Calculated properties

Task: estimate the DFT-PBEsol result for AgTlSe2 in I-42d (remark: without LO-TO splitting).
Answer: highest zone-center phonon 178 cm-1

Task: estimate the SevenNet-0 (machine-learned potential) result for AgCuSn2 in P3m1.
Answer: volume 21.6 Å³/atom

Q: What does PET-OMAD-S (machine-learned potential) give for rock salt ZrN in Fm-3m?
A: The shear modulus (Hill average) is 134.1 GPa, the Young's modulus (Hill average) is 339.0 GPa, the elastic constant C11 is 530.3 GPa, the elastic constant C12 is 94.74 GPa, the elastic constant C44 is 95.85 GPa and the Poisson's ratio (Hill average) is 0.265.
Measurements on it find a shear modulus of 157 GPa (cubic rocksalt), a Young's modulus of 510 GPa (fcc), a C11 of 471 GPa (295 K, neutron scattering), a C12 of 88 GPa (295 K, neutron scattering), a C44 of 138 GPa (rock salt) and a Poisson's ratio of 0.25.

Q: What does DFT-PBEsol give for InP (under 1 GPa)?
A: The bulk modulus is 72 GPa.
In the lab, InP (F-43m) at ambient pressure shows a bulk modulus of 71 GPa (from measured elastic constants).

Q: What does DFT-PBEsol give for NaN3 in R-3m (+0.8% biaxial strain in the (0001) plane)?
A: The volume is 14.7 Å³/atom.

Task: estimate the DFT-PBEsol result for B6Sb5As in Cm.
Answer: calculated band gap 0.67 eV

Q: What does DFT-PBEsol give for LiRuIn2 in Fm-3m (remark: without LO-TO splitting)?
A: The highest zone-center phonon is 347 cm-1.

Task: estimate the r2SCAN+rVV10 result for TiNiGe in F-43m (on the lattice of TiPtGe).
Answer: calculated band gap 0.58 eV

Q: What does DFT (LDA) give for rock salt NaH?
A: The hole mass (harmonic mean over directions) is 1.305 m_e.

Task: estimate the DFT (LDA) result for K4HI3 in Pm-3m.
Answer: shear modulus (Hill average) 7.68 GPa, Young's modulus (Hill average) 19.82 GPa, highest zone-centre vibration of the computed cell 225.1 cm⁻¹, Poisson's ratio (Hill average) 0.290, longitudinal speed of sound in a polycrystal 2.947 km/s and transverse speed of sound in a polycrystal 1.603 km/s

Q: What does PET-OMAD-S (machine-learned potential) give for CdHgS2 in P3m1?
A: The volume is 25.0 Å³/atom.

Q: What does revPBE give for Ag in Fm-3m (+0.75% biaxial strain in the (001) plane) (remark: doubtful)?
A: The density of states within about 0.2 eV of the Fermi level is 0.275 states/eV per atom.

Task: estimate the DFT (r2SCAN) result for Heusler HfNi2Ga (keeping the TaNi2Ga lattice).
Answer: calculated band gap 0.00 eV

Q: What does DFT-PBEsol give for hexagonal La2O2S (under 8 GPa) (remark: without LO-TO splitting)?
A: The highest zone-center phonon is 424 cm-1.

Q: What does MACE-MPA-0 (machine-learned potential) give for cubic CdSe in F-43m ([001] axis strained uniaxially by -2.4%)?
A: The energy relative to the unstrained cell is 0.988 meV/atom and the uniaxial stress, positive in tension is -0.420 GPa.

Q: What does HSE06@PBE give for CaCSe3 in R-3c?
A: The calculated smallest direct gap is 1.971 eV.

Task: estimate the DFT-PBEsol result for NaAs3 in R-3m.
Answer: density 3.112 g/cm³, mean distance to the nearest neighbour 2.447 Å, lattice constant a 5.147 Å, lattice constant c 17.29 Å and mean distance from the As site to its first shell of neighbours 2.250 Å

Task: estimate the DFT-PBEsol result for HfAl3B8 in P6/mmm.
Answer: elastic constant C33 403.6 GPa, elastic constant C44 71.72 GPa, highest zone-centre vibration of the computed cell 963.0 cm⁻¹, energy of mixing from HfB2 and AlB2 in the P6/mmm structure 81.71 meV/atom, Poisson's ratio (Hill average) 0.258 and longitudinal speed of sound in a polycrystal 8.261 km/s

Q: What does PET-OMAD-S (machine-learned potential) give for MoP in I41md (on the lattice of TaP)?
A: The lowest optical phonon at the zone centre (negative if imaginary) is 127.0 cm⁻¹.

Q: What does DFT (r2SCAN) give for LuPd2Sn in Fm-3m?
A: The density of states within about 0.2 eV of the Fermi level is 0.411 states/eV per atom and the mean Fermi velocity is 6.118 10⁵ m/s.

Task: estimate the DFT-PBEsol result for CaF2 in Fm-3m (-2% (001) biaxial strain).
Answer: hole mass (harmonic mean over directions) 1.837 m_e, energy relative to the unstrained cell 7.401 meV/atom and mean in-plane stress, positive in tension -3.945 GPa

Task: estimate the DFT (r2SCAN) result for TaZr2TiN4 in P4/mmm (keeping the HfZr2TiN4 lattice).
Answer: density of states within about 0.2 eV of the Fermi level 0.402 states/eV per atom

Q: What does DFT-PBEsol give for hieratite (K2SiF6)?
A: The Poisson's ratio (Hill average) is 0.293, the longitudinal speed of sound in a polycrystal is 3.663 km/s, the transverse speed of sound in a polycrystal is 1.982 km/s and the elastic Debye temperature is 269.4 K.

Task: estimate the DFT (r2SCAN) result for wurtzite CdS.
Answer: calculated band gap 1.52 eV
Experimentally, it has a band gap of 2.42 eV (hexagonal).